formula	symmetry	system	functional	remark	result	expt.
Cu6InNi	P-6m2	-	PET-OMat-S (machine-learned potential)	-	frequency of the lowest Γ-point optical mode (negative values denote imaginary frequencies) 83.53 cm-1	-
C10H10Cl2HgN6O2	P-1	under 1.5 GPa pressure	r²SCAN+D3(BJ)	-	volume per atom 10 A^3/atom	C10H10Cl2HgN6O2 (P-1) at ambient pressure: volume 11.54 Å³/atom (298 K, diffraction)
SSe2TeZn4	I-42m	-	PET-OMat-S (machine-learned potential)	-	formation energy from the elements -0.7 eV/atom	-
IrSn	R-3m	-	HSEsol	-	theoretical band gap 0.0 eV	-
tantala (Ta2O5)	Cmmm	-	HSE06	-	theoretical minimum direct band gap 4.159 eV	Ta2O5 (Amm2): band gap 4.0 eV (powder, diffuse reflectance)
C22H15Cl2O6P	P1	-	rVV10	doubtful	effective mass of electrons 4.64 m_e	-
Fe6NiPd5	Immm	-	r2SCAN	-	theoretical band gap 0.0 eV	-
BeP2Si	Amm2	-	r2SCAN	-	compression modulus 96 GPa	-
Mg2Y6N	Fm-3m	-2.4% biaxial strain in the (001) plane	HSE06	-	volume per atom 26 A^3/atom	-
dimanganese nitride (Mn2N)	P63/mmc	-	vdW-DF-C09	-	theoretical band gap 0.0 eV	-
Cu9FeTi2	P4/mmm	cell parameters taken from Ti2FeNi9	EAM (force field)	-	modulus of rigidity (Hill average) 56.79 GPa; polycrystalline Young's modulus (Hill) 151.1 GPa; C11 182.1 GPa; C12 125.4 GPa; C13 133.7 GPa; C33 184.1 GPa	-
CuGaIrMg	I-4m2	-	PBEsol	-	formation energy from the elements -0.3 eV/atom	-
PdPtS6Sn2	Cm	-	r²SCAN+rVV10	-	cell parameter a 14.81 Å; lattice parameter b 3.592 Å; c 9.307 Å; ρ 5.189 g/cm^3; mean nearest-neighbour (NN) spacing 2.365 Å; conventional unit-cell parameter β 109.1 degrees	-
CrCuTe2	R-3m	-	PBEsol	-	D(E) averaged from about 0.2 eV below to about 0.2 eV above EF 0.171 states/eV per atom; average vF 3.030 10⁵ m/s; spin polarization around the Fermi energy 68.67 %; modulus of rigidity (Hill average) 12.19 GPa; polycrystalline Young's modulus (Hill) 33.95 GPa; C11 61.31 GPa	-
triuranium octaoxide (U3O8)	P-31m	shear strain of +3.6% between the [1-100] and [11-20] directions	PBEsol	-	largest on-site spin moment 0.751 μB; strain energy 3.967 meV per atom; shear stress σs 2.669 GPa	-
B3Os2	P63/mmc	-	r²SCAN+rVV10	-	formation energy from the elements -0.3 eV/atom	-
Mo2IrNiSi2	F-43m	-	PET-OMat-S (machine-learned potential)	-	volume per atom 16 A^3/atom	-
Ti3S	P6322	-	r2SCAN	-	C44 24.15 GPa; Poisson's ratio from the Hill-averaged bulk and shear moduli 0.394; speed of sound (longitudinal, polycrystalline) 6.202 km/s; transverse wave speed cT in a polycrystalline solid 2.594 km/s; θD from the mean sound velocity 339.6 K	-
AlGa2InSb4	P-42m	-	PBEsol	-	Poisson's ratio from the Hill-averaged bulk and shear moduli 0.275; empirical Vickers hardness estimate 3.898 GPa; speed of sound (longitudinal, polycrystalline) 3.966 km/s; transverse wave speed cT in a polycrystalline solid 2.211 km/s; θD from the mean sound velocity 235.4 K	-
lithium tetraselenophosphate (Li3PSe4)	Pmn21	biaxially strained by -1.6% in the (010) plane	HSE06	doubtful	effective mass of electrons 0.63 m_e	-
CuFe2Zr3	P4/mmm	-	LDA	-	D(E) averaged from about 0.2 eV below to about 0.2 eV above EF 0.792 states/eV per atom	-
C8H8BrNO2	P21	under 1 GPa pressure	LDA	-	theoretical minimum direct band gap 2.500 eV	-
C7H5IO2	P21	under 4.5 GPa pressure	rVV10	-	frequency of the lowest Γ-point optical mode (negative values denote imaginary frequencies) 42.90 cm-1	-
CrRhPtPd	P4mm	+1.5% biaxial strain in the (100) plane	HSE06	-	magnetization M 0.0 Bohr magnetons per atom	-